Calculated properties

DFT-PBEsol predicts that wurtzite GaSb in P63mc has a K0 of 50 GPa. In the lab, GaSb (F-43m) shows a bulk modulus of 56 GPa (polycrystal, 298 K).
PET-MAD-S 1.6 (machine-learned potential) gives InS in Fm-3m a K0 of 54 GPa.
DFT-PBE predicts that rock-salt YN has a K0 of 159 GPa.
PET-OMat-S (machine-learned potential) predicts that MgCo6Si6 in P6/mmm has a K0 of 184 GPa.
EAM (force field) predicts that Fe4PtNi5 in P2/m has a K0 of 159 GPa.
rev-vdW-DF2 gives Ge2TeSe in P4/mmm a K0 of 54 GPa. Measurements on Ge2TeSe (alloy, R3m) find a bulk modulus of 43 GPa (synchrotron powder XRD in a diamond anvil cell).
PW91 predicts that Sn in I4/mmm has a K0 of 34 GPa. When Sn (I41/amd) is measured, the bulk modulus is 56.82 GPa (diamond anvil XRD).
DFT-PBEsol gives TiNiSi2 in P4/mmm a K0 of 171 GPa.
DFT-PBEsol predicts that Sr2InSbO6 in P4/mmm (cell parameters taken from Ba2InSbO6) has a K0 of 113 GPa.
PET-OMat-S (machine-learned potential) predicts that β′-CuZn has a K0 of 115 GPa. Experiment gives it a bulk modulus of 116.2 GPa (from measured elastic constants).
MACE-MPA-0 (machine-learned potential) gives Ti2Si3C5 in P3m1 a K0 of 168 GPa.
MACE-MPA-0 (machine-learned potential) gives SnGe2SiO8 in Immm a K0 of 211 GPa.
PET-OMAD-S (machine-learned potential) predicts that HgZnSiS4 in I-4 has a K0 of 39 GPa.
DFT-PBEsol predicts that simple cubic Ge (remark: doubtful: the k-mesh, or the interpolation on it, may be too coarse) has a K0 of 79 GPa. When Ge (Fd-3m) is measured, the bulk modulus is 77.8 GPa (single crystal, 298 K, from single-crystal stiffnesses).
DFT-r2SCAN predicts that Sn3S2Se in P-3m1 (cell parameters taken from Pb3S2Se) has a K0 of 39 GPa.
PET-MAD-S 1.6 (machine-learned potential) gives KAgGeS3 in P21 a K0 of 23 GPa.
SevenNet-l3i5 (machine-learned potential) gives AlNbO4 in I-4m2 a K0 of 170 GPa.
PET-OMAD-S+D3(BJ) (machine-learned potential) predicts that BiSbSe2Te in R3m has a K0 of 48 GPa. Experimentally, BiSbSe2Te (alloy, R-3m) has a bulk modulus of 46.5 GPa (high-pressure X-ray diffraction).
optB88-vdW gives Cu3Au-type MnPt3 a K0 of 215 GPa.
DFT-PBEsol gives α-W a K0 of 326 GPa. As measured, W (Im-3m) has a bulk modulus of 300 GPa (single crystal, from elastic constants).
Stillinger-Weber (force field) gives ZnHgSe2 in P-4m2 a K0 of 58 GPa.
PET-OMAD-S (machine-learned potential) gives KNaPdH4 in I-4m2 a K0 of 18 GPa.
MACE-MPA-0 (machine-learned potential) gives Mo2CrN3 in R-3c a K0 of 359 GPa.
PET-OMat-S (machine-learned potential) gives RuNiCo in Imm2 a K0 of 204 GPa.
SevenNet-0 (machine-learned potential) gives CuPb3Se2Te2 in Pm a K0 of 36 GPa.
Stillinger-Weber (force field) gives Zn2SSe in R3m a K0 of 84 GPa.
rVV10 gives W3MoSe8 in P-6m2 a K0 of 51 GPa.
MACE-MPA-0 (machine-learned potential) predicts that SC16 AlAs has a K0 of 62 GPa. When AlAs (zincblende, F-43m) is measured, the bulk modulus is 74.4 GPa.
MACE-MPA-0 (machine-learned potential) predicts that ScGa2AlO6 in P-6m2 has a K0 of 170 GPa.
rev-vdW-DF2 gives SiC3 in P-4m2 a K0 of 276 GPa.
PET-OMat-S (machine-learned potential) gives Hg2Mg5S6Te in R3m a K0 of 49 GPa.
PET-OMat-S (machine-learned potential) predicts that ZrCoNiSi2 in I-4m2 has a K0 of 167 GPa.